Simulation summary

Crystal & Space group & Case & Method & Remark & K0 [GPa] & experiment \\
\hline
tetragonal LuBiK₂F₈ & P4/mmm & - & SevenNet-0 (machine-learned potential) & - & 60 & - \\
orthorhombic La₂Rh₂PdSi₃ & Amm2 & - & PET-MAD-S 1.6 (machine-learned potential) & - & 108 & - \\
tetragonal LiSr₂AuO₄ & P4/mmm & - & vdW-DF-C09 & - & 99 & - \\
NiAgCu2In2 & P3m1 & - & HSE & - & 107 & - \\
trigonal AgLi₂LaBi₂ & P3̄m1 & - & r²SCAN & - & 46 & - \\
IrNi2AgO6 & R3 & - & SevenNet-0 (machine-learned potential) & - & 105 & - \\
cubic NaHgPbSb & F4̄3m & - & GGA-PBEsol & - & 38 & - \\
orthorhombic sodium diselenide & Cmce & - & GGA-PBEsol & - & 22 & - \\
Cu4Si2SeSTe4 & Cm & - & PET-OMAD-S (machine-learned potential) & - & 64 & - \\
tetragonal InAl₄N₄As & I4̄ & - & PET-OMAD-S+D3(BJ) (machine-learned potential) & - & 154 & - \\
tetragonal iron mononitride & I4/mmm & - & r²SCAN & - & 197 & FeN (P63/mmc): bulk modulus 185 GPa (single crystal, single-crystal synchrotron XRD in a diamond anvil cell) \\
orthorhombic ordered Cd₀.₇₅Zn₀.₂₅S₀.₅Te₀.₅ & Pmm2 & - & Stillinger-Weber (force field) & - & 55 & - \\
tetragonal ordered Cd₀.₂₅Hg₀.₅Zn₀.₂₅Te & I4̄ & - & SevenNet-l3i5 (machine-learned potential) & - & 36 & - \\
cubic Mg₃Cu₃As₄ & P4̄3m & - & PET-OMat-S (machine-learned potential) & - & 64 & - \\
ScNbZn4 & F-43m & - & PET-OMat-S (machine-learned potential) & - & 99 & - \\
tetragonal VCu₆In & P4/mmm & in the unit cell of VPd₆In & MACE-MPA-0 (machine-learned potential) & - & 45 & - \\
tetragonal V₇Sn & I4/mmm & - & r²SCAN & - & 182 & - \\
Ta4CoAl3 & Cm & - & PET-OMat-S (machine-learned potential) & - & 158 & - \\
tetragonal Mn₂Hf₂CSi₂ & I4/mmm & - & GGA-PBEsol & - & 200 & - \\
tetragonal Li₂CdSiTe₄ & I4̄2m & - & GGA-PBEsol & - & 30 & - \\
trigonal TaWMo₂S₈ & P3m1 & - & rVV10 & - & 58 & - \\
cubic In₂Si & Fm3̄m & - & vdW-DF-cx & - & 46 & - \\
orthorhombic Ti₃Ni₂Cu₂Al & Pmm2 & - & PET-OMat-S (machine-learned potential) & - & 136 & - \\
cubic WCo₂ & Fd3̄m & - & GGA-PBEsol & - & 319 & - \\
La2Ru3CoGa4 & P-4m2 & - & r²SCAN & - & 111 & - \\
rhombohedral Ba₃W₂O₉ & R3̄m & - & GGA-PBEsol & - & 112 & - \\
SrLi4Ge3 & P4/mmm & - & MACE-MPA-0 (machine-learned potential) & - & 24 & - \\
tetragonal CrHg₃ & I4/mmm & - & DFT-LDA & not the ground state & 85 & - \\
AgLi2IrH6 & P-3m1 & - & SG4 & - & 36 & - \\
YNi3B2 & P6/mmm & on the lattice of YRh3B2 & r²SCAN & - & 83 & - \\
monoclinic Ti₂Mo₅ & C2/m & - & EAM (force field) & - & 204 & - \\
rhombohedral Ni₂Cu₂Zn & R3̄m & - & PET-OMat-S (machine-learned potential) & - & 151 & - \\